TiSiO4 [I-4], +1.5% biaxial strain in the (001) plane by QSGW -> theoretical energy gap 9.0 eV
intermetallic IrCu2Ga [#123] by HSE06 (remark: doubtful: differences from other cells or methods may come from unequal k-meshes, smearings or other settings; without LO-TO splitting) -> highest optical phonon frequency at Γ 231 1/cm
As1 Ge1 Mo1 [#129] by rSCAN -> electronic DOS in a window of about ±0.2 eV centered on the Fermi energy 0.741 states/eV per atom
intermetallic Pd3Zn [#166] by HSE06 -> mean atomic volume 15 A^3/atom
Al4 As1 Sb3 [#156] by GW (G₀W₀@PBEsol) -> theoretical minimum direct band gap 0.941 eV
hexagonal Sb2Te [#164], uniaxial [1-100] strain of +0.8% by r2SCAN+D3(BJ) -> mean transverse normal strain -0.348 %
Ge1 Si2 Zr1 [#139], using the ZrGa2Ge cell parameters by HSEsol -> theoretical energy gap 0.0 eV
Mn3PtAs (manganese platinum arsenide) [#115] by TM (remark: doubtful: the cell isn't fully relaxed) -> electronic DOS in a window of about ±0.4 eV centered on the Fermi energy 0.612 states/eV per atom, highest spin moment of any atom 3.617 Bohr magnetons
RaSr2Se3 (radium strontium selenide) [#164], +1% biaxial strain parallel to (11-20) by vdW-DF2 -> E_strain 1.524 meV atom⁻¹, average in-plane stress (tensile positive) 0.704 GPa
Cu3Au-type TiPt3, uniaxial [111] strain of +2% by WC -> electronic DOS in a window of about ±0.2 eV centered on the Fermi energy 0.450 states/eV per atom, average electron speed at the Fermi level 2.456 10⁵ m/s
LiAgTe (lithium silver telluride) [#67] by rSCAN -> electron band mass 0.72 mₑ
Bi1 S3 Si1 [#162] by r2SCAN+D3(BJ) -> hole eff. mass (directional harmonic avg.) 0.737 mₑ
SrNi2As2 (strontium nickel arsenide) [#139], -1.5% biaxial strain parallel to (100) by GGA-PBEsol -> lattice constant c 9.987 angstrom, volumetric mass density 7.040 g/cm³, ⟨d_NN⟩ 2.503 angstrom, shortest Sr–X distance (X in the first shell) 3.200 angstrom, largest Sr–ligand distance in the first coordination shell 4.140 angstrom, lattice strain Δd/d_0 of the (100) planes 0.719 % [experiment: unstrained SrNi2As2 (ThCr2Si2-type collapsed tetragonal, I4/mmm): a = 4.148, c = 10.231 Å (single crystal, 300 K, single-crystal XRD)]
intermetallic SrPd2Sn [#12] by HSE06 -> theoretical energy gap 0.0 eV
MnPt5 [Cmmm] by r²SCAN -> electronic DOS in a window of about ±0.2 eV centered on the Fermi energy 0.799 states/eV per atom, spin polarization near E_F 19.99 %, highest spin moment of any atom 4.164 Bohr magnetons
intermetallic Lu2WMo [#99] by PET-OMat-S (machine-learned potential) -> enthalpy of formation 0.1 eV atom⁻¹
intermetallic Zr2PdAu [#225] by TM -> mean atomic volume 19 A^3/atom
Sc2TiN (scandium titanium nitride) [#71] by r²SCAN -> lowest ω_opt(Γ) (< 0 if imaginary) 211.4 1/cm
Cl1 F1 I2 O4 Tl4 [#42] by HSE06+D3(BJ) (remark: doubtful) -> theoretical energy gap 0.4 eV
Cs2TeI4 [I4/mmm] by LDA -> mean atomic volume 47 A^3/atom
intermetallic Nb2Fe [#164] by MACE-MPA-0 (machine-learned potential) (remark: without LO-TO splitting) -> highest optical phonon frequency at Γ 244 1/cm
LaLuO3 (lanthanum lutetium oxide) [#187] by GGA-PBEsol -> C13 52.82 GPa, C33 333.6 GPa, C44 31.52 GPa, ν_VRH 0.341, aggregate compressional wave velocity V_P 5.150 km/s, transverse sound velocity v_t of the polycrystalline aggregate 2.530 km/s
ZrTi4VN6 (zirconium titanium vanadium nitride) [#146] by r²SCAN -> volumetric mass density 5.916 g/cm³, ⟨d_NN⟩ 2.098 angstrom, unit-cell parameter a 5.108 angstrom, lattice constant c 15.56 angstrom, mean distance d_avg of the 6 nearest atoms from the Ti site 2.132 angstrom
AcF2I [P-3m1], -2.4% uniaxial strain along [1-100] by HISS -> theoretical energy gap 5.7 eV